Simulation summary

Within r2SCAN+DMFT at 600 K with a fixed double counting, paramagnetic, Mn₂VGe (Fm3̄m) is found to have a paramagnetic DMFT band gap of 0.0 eV and a largest equal-time local moment ⟨m_z²⟩^(1/2) from dynamical mean-field theory (DMFT) of 2.11 μ_B.

manganese aluminum germanide (Fdd2) (double counting: fixed, bands: pbesol, kelvin: 600) was studied in PBEsol+DMFT at 600 K with a fixed double counting, paramagnetic, where its paramagnetic DMFT band gap equals 0.2 eV, its long-time local moment from DMFT equals 0.43 μ_B and its largest equal-time local moment ⟨m_z²⟩^(1/2) from dynamical mean-field theory (DMFT) equals 2.11 μ_B. In experiments on MnAlGe (P4/nmm), the band gap is 0 eV (metallic, no gap).